Crystal & Symmetry & expt. & Method & Remark & Result \\
\hline
tetradymite Bi$_2$Te$_2$S & - & band gap = 0.22 eV (polycrystal, from the Seebeck coefficient against temperature) & HSE06 & - & theoretical lowest direct bandgap 0.84 eV \\
LuIr$_2$Te$_4$I$_3$ & P$\bar{1}$ & - & HSE06 & - & theoretical lowest direct bandgap 1.04 eV \\
LiFeF$_4$ & Cmmm & - & HSE06 & - & theoretical lowest direct bandgap 4.81 eV; ρ 3.46 g cm⁻³ \\
Sm2SCl4 & C2/c & - & HSE06 & 4f levels left out & theoretical lowest direct bandgap 4.64 eV \\
Li$_2$PdF$_6$ & P4$_2$/mnm & - & r²SCAN & - & theoretical lowest direct bandgap 2.49 eV \\
Ti$_3$Pt$_3$ZnSb$_2$ & Imm2 & - & r²SCAN & - & theoretical lowest direct bandgap 0.83 eV \\
C$_6$H$_6$NBr$_3$ & P2$_1$/m & - & r2SCAN+D4 & - & theoretical lowest direct bandgap 3.83 eV \\
SrFe$_2$O$_4$ & P2$_1$/m & - & r²SCAN & - & theoretical lowest direct bandgap 1.40 eV \\
Cr$_3$SeI$_7$ & P3m1 & - & r2SCAN+rVV10 & - & theoretical lowest direct bandgap 1.09 eV \\
As$_2$S$_3$ & Cm & As2S3 (phase not stated): smallest direct gap = 2.9 eV (single crystal, 10 K, strong direct-transition edge, optical absorption) & HSE06 & - & theoretical lowest direct bandgap 2.52 eV \\
BaSrO2 & R-3m & - & HSEsol & - & theoretical lowest direct bandgap 4.18 eV; ρ 5.89 g cm⁻³; energy above the convex hull of competing phases 12 meV atom⁻¹ \\
Be$_5$CN$_2$ & I$\bar{4}$m2 & - & PBE & - & theoretical lowest direct bandgap 2.51 eV \\
K3Sb & P63/mmc & band gap = 1.1 eV (hexagonal, Na3As type, n-type) & HSE06 & - & theoretical lowest direct bandgap 0.98 eV \\
NiMnTeO6 & P42nm & - & r²SCAN & - & theoretical lowest direct bandgap 0.71 eV \\
Cs$_2$ZnSiTe$_4$ & I$\bar{4}$2m & - & HSE06 & - & theoretical lowest direct bandgap 2.35 eV \\
Ca2PbIrO6 & P21 & - & HSE06 & - & theoretical lowest direct bandgap 1.59 eV; ρ 7.18 g cm⁻³ \\
RbCaBi & Pnma & - & HSE06 & - & theoretical lowest direct bandgap 1.32 eV \\
K$_2$TiS$_3$ & C2/m & - & HSE06 & - & theoretical lowest direct bandgap 2.50 eV \\
Tm$_2$SeS$_2$ & P1 & - & HSE06 & 4f levels left out & theoretical lowest direct bandgap 3.37 eV \\
BeSbF5 & P21 & - & r²SCAN & - & theoretical lowest direct bandgap 5.69 eV \\
CaBe$_2$F$_6$ & C2/c & - & PBE & - & theoretical lowest direct bandgap 7.45 eV \\
Li$_2$MgCl$_4$ & Imma & - & HSE06 & - & theoretical lowest direct bandgap 6.88 eV \\
NaInF4 & P21/c & - & HSE06 & - & theoretical lowest direct bandgap 6.71 eV; ρ 4.01 g cm⁻³ \\
KBiTi$_2$O$_6$ & I4mm & K0.5Bi0.5TiO3 (alloy, P4mm): optical gap = 3.01 eV (ceramic, direct-gap Tauc plot, UV-visible Tauc plot) & HSE06 & - & theoretical lowest direct bandgap 4.11 eV \\
ScAsO$_4$ & P4/nbm & - & HSE06 & - & theoretical lowest direct bandgap 4.99 eV \\
Ba$_4$P$_2$S & I$\bar{4}$2d & - & HSE06 & - & theoretical lowest direct bandgap 1.91 eV \\
Li$_2$SrCu$_2$P$_2$ & P6$_3$/mmc & - & HSE06 & - & theoretical lowest direct bandgap 1.42 eV; ρ 4.16 g cm⁻³ \\
Cs$_2$Cr$_3$S$_4$ & Cm & - & r2SCAN+rVV10 & - & theoretical lowest direct bandgap 0.86 eV \\
Cs4SrSn3Se9 & R3 & - & HSE06 & - & theoretical lowest direct bandgap 2.63 eV \\
BeMn$_2$O$_4$ & Pnma & - & HSE06 & - & theoretical lowest direct bandgap 2.07 eV; ρ 4.59 g cm⁻³ \\
Li$_{12}$C$_2$O$_5$ & Pmmm & - & HSE06 & - & theoretical lowest direct bandgap 4.53 eV \\
BaAl$_2$O(BO$_3$)$_2$ & R32 & optical gap = 6.19 eV & HSE06 & - & theoretical lowest direct bandgap 6.42 eV; ρ 3.02 g cm⁻³; energy above the convex hull of competing phases -2 meV atom⁻¹ \\